## MnGeO3 (P63/mmc)
HSE06 results
computed electronic band gap: 1.51 eV

## Nb₂SiO₇ (No. 63), spin-restricted
r²SCAN+rVV10 results
cell volume per atom: 12.6 Å³/atom

## Cs₄NaPbNS₃ (No. 2)
r2SCAN results
computed minimum direct energy gap: 0.77 eV

## CoZrRuO₆ (No. 10)
r²SCAN+U results
computed minimum direct energy gap: 0.77 eV

## PbZr₃O₂ (No. 194)
r²SCAN+rVV10 results
theoretical density: 7.66 g/cm³
energy relative to competing phases: 247 meV per atom
cohesive energy: 6.33 eV atom⁻¹
DOS at E_F: 0.49 per eV per atom

## ZrTiVMn₃ (No. 186), (21-30) surface, spin-restricted
PBEsol results
E_surf: 2.94 J m⁻²

## SrRuO3 (P63/mmc)
r2SCAN results
G: 52 GPa
Young's modulus: 137 GPa
observed: SrRuO3 (Pnma): shear modulus 60.1 GPa (sound velocities), Young's modulus 161 GPa (sound velocities)

## AlPO₄ (aluminum phosphate) (No. 14)
HSE06 results
computed minimum direct energy gap: 7.79 eV

## Zr3Ta3Si2B (P-62m)
r2SCAN results
G: 109 GPa
Young's modulus: 270 GPa

## V₂MoO₈ (No. 11)
r²SCAN+rVV10 results
E_form: -2.31 eV atom⁻¹

## CuTaF8 (P21)
r²SCAN+rVV10 results
E_form: -2.76 eV atom⁻¹

## ZrTi₂O₅ (No. 15)
r²SCAN+U results
magnetic moment per atom: 0.00 μ_B/atom